Task: estimate the hybrid DFT (HSE06) result for hexagonal BaAl2O4 (space group P63).
Answer: average volume per atom 14.9 Å³/atom
Experiment gives BaAl2O4 (P63) a volume of 14.95 Å³/atom (diffraction).

Q: What does DFT (r2SCAN) give for monoclinic Ca₂Pt₂Ge (space group C2/c)?
A: The average volume per atom is 21.0 Å³/atom.

Q: What does DFT (r2SCAN) give for CoNi2B2 (space group C2/m)?
A: The average volume per atom is 8.3 Å³/atom.

Task: estimate the DFT (r2SCAN) result for trigonal LiLuZnAs₂ (space group P3m1).
Answer: average volume per atom 19.5 Å³/atom

Task: estimate the DFT (r2SCAN) result for cubic SrBi₃ (space group Pm3̄m).
Answer: average volume per atom 32.2 Å³/atom

Task: estimate the DFT (r2SCAN) result for MnAuSe4 (space group P2/m).
Answer: average volume per atom 23.3 Å³/atom

Q: What does DFT (r2SCAN) give for ZrTiAs (space group Pnma)?
A: The average volume per atom is 17.7 Å³/atom.

Q: What does r2SCAN+rVV10 give for monoclinic CsTaCl₆ (space group C2/c)?
A: The average volume per atom is 28.1 Å³/atom.

Task: estimate the DFT-PBE result for hexagonal SiO₂ (space group P6̄2c).
Answer: average volume per atom 20.0 Å³/atom
Experimentally, SiO2 (P3221) has a volume of 12.57 Å³/atom (diffraction).

Q: What does rev-vdW-DF2 give for orthorhombic ThN₂Br₂ (space group Immm)?
A: The average volume per atom is 25.0 Å³/atom.

Task: estimate the r2SCAN+rVV10 result for NaTlBaO3 (space group C2/c).
Answer: average volume per atom 16.0 Å³/atom

Q: What does DFT (r2SCAN) give for monoclinic K₃As₁₁ (space group C2)?
A: The average volume per atom is 34.4 Å³/atom.
As measured, K3As11 (Pbcn) has a volume of 30.00 Å³/atom (diffraction).

Q: What does DFT (r2SCAN) give for hexagonal Mn₇Pd₆Ge₅ (space group P6̄2m)?
A: The average volume per atom is 15.4 Å³/atom.

Task: estimate the DFT (r2SCAN) result for trigonal YMg₂Ag₃ (space group P3̄m1).
Answer: average volume per atom 20.2 Å³/atom

Task: estimate the DFT (r2SCAN) result for tetragonal SrTa₂O₆ (space group P4/mmm).
Answer: average volume per atom 13.8 Å³/atom
In the lab, SrTa2O6 (Pnma) shows a volume of 13.12 Å³/atom (diffraction).

Q: What does r2SCAN+U give for rhombohedral YFeO₃ (space group R3c)?
A: The average volume per atom is 11.7 Å³/atom.
In experiments on YFeO3 (Pnma), the volume is 11.19 Å³/atom (diffraction).